Computed values

- monoclinic Cl₈InNa₂U (space group P2/m, No. 10): hybrid DFT (HSE06) max abs(m) in U atomic spheres 2.68 Bohr magnetons
- cubic Cu₃LaMn₄O₁₂ (space group Im3̄, No. 204): hybrid DFT (HSE06) max abs(m) in Mn atomic spheres 2.93 Bohr magnetons, max abs(m) in Cu atomic spheres 0.73 Bohr magnetons
- orthorhombic F₃Mn₂O (space group Imma, No. 74): hybrid DFT (HSE06) max abs(m) in Mn atomic spheres 4.10 Bohr magnetons
- monoclinic Pd₄Sb₄Ti₂Zr (space group Pm, No. 6): hybrid DFT (HSE06) max abs(m) in Ti atomic spheres 0.85 Bohr magnetons
- alpha-B₂MnO₄: hybrid DFT (HSE06) max abs(m) in Mn atomic spheres 4.24 Bohr magnetons
- Tl2VBr2Cl4 (space group C2/m): hybrid DFT (HSE06) max abs(m) in V atomic spheres 0.96 Bohr magnetons
- monoclinic Cl₈Fe₂Mn (space group C2/m, No. 12): hybrid DFT (HSE06) max abs(m) in Mn atomic spheres 4.46 Bohr magnetons, max abs(m) in Fe atomic spheres 3.88 Bohr magnetons, max abs(m) in Cl atomic spheres 0.20 Bohr magnetons
- CaMnGe2O6 (space group C2/c): hybrid DFT (HSE06) max abs(m) in Mn atomic spheres 4.22 Bohr magnetons [measured: ordered moment = 4.44 μB (for Mn, 1.4 K, neutron powder diffraction)]
- trigonal AsNiO₆V (space group P3̄1c, No. 163): hybrid DFT (HSE06) max abs(m) in Ni atomic spheres 1.75 Bohr magnetons
- trigonal Ag₂Cl₉MnRb₃ (space group P3̄m1, No. 164): hybrid DFT (HSE06) max abs(m) in Mn atomic spheres 4.21 Bohr magnetons
- orthorhombic MgNiO₄Pd (space group Imma, No. 74): hybrid DFT (HSE06) max abs(m) in Ni atomic spheres 1.71 Bohr magnetons
- monoclinic F₆RaV (space group C2/m, No. 12): hybrid DFT (HSE06) max abs(m) in V atomic spheres 0.78 Bohr magnetons
- monoclinic BaBiFeLaO₆ (space group Cm, No. 8): hybrid DFT (HSE06) max abs(m) in Fe atomic spheres 3.93 Bohr magnetons
- tetragonal Cs₂I₅Mn (space group P4/mmm, No. 123): hybrid DFT (HSE06) max abs(m) in Mn atomic spheres 4.38 Bohr magnetons
- monoclinic Ag₃F₆I₂Ir (space group C2/m, No. 12): hybrid DFT (HSE06) max abs(m) in Ir atomic spheres 0.87 Bohr magnetons, max abs(m) in F atomic spheres 0.12 Bohr magnetons
- orthorhombic In₂MnO₈Te (space group Cmmm, No. 65): hybrid DFT (HSE06) max abs(m) in Mn atomic spheres 2.65 Bohr magnetons
- monoclinic CuF₉Pd₃ (space group Cc, No. 9): hybrid DFT (HSE06) max abs(m) in Cu atomic spheres 0.81 Bohr magnetons, max abs(m) in Pd atomic spheres 0.60 Bohr magnetons
- triclinic C₂₂H₂₄Cl₂Cu₂F₂N₄O₁₂ (space group P1̄, No. 2): hybrid DFT (HSE06) max abs(m) in Cu atomic spheres 0.69 Bohr magnetons
- monoclinic CaI₄Mn (space group C2/m, No. 12): hybrid DFT (HSE06) max abs(m) in Mn atomic spheres 4.65 Bohr magnetons
- tetragonal AgAsCuS₄ (space group I4̄, No. 82): hybrid DFT (HSE06) max abs(m) in Cu atomic spheres 0.44 Bohr magnetons
- rhombohedral Cl₈Li₃MnTl₃ (space group R3̄m, No. 166): hybrid DFT (HSE06) max abs(m) in Mn atomic spheres 4.51 Bohr magnetons
- OsOCl3 (space group P42/mnm): hybrid DFT (HSE06) max abs(m) in Os atomic spheres 1.02 Bohr magnetons, max abs(m) in Cl atomic spheres 0.12 Bohr magnetons
- NiH2I2 (space group C2/m): hybrid DFT (HSE06) max abs(m) in Ni atomic spheres 1.55 Bohr magnetons, max abs(m) in I atomic spheres 0.15 Bohr magnetons
- monoclinic C₈H₅NiS₅ (space group P2₁, No. 4): hybrid DFT (HSE06) max abs(m) in Ni atomic spheres 0.53 Bohr magnetons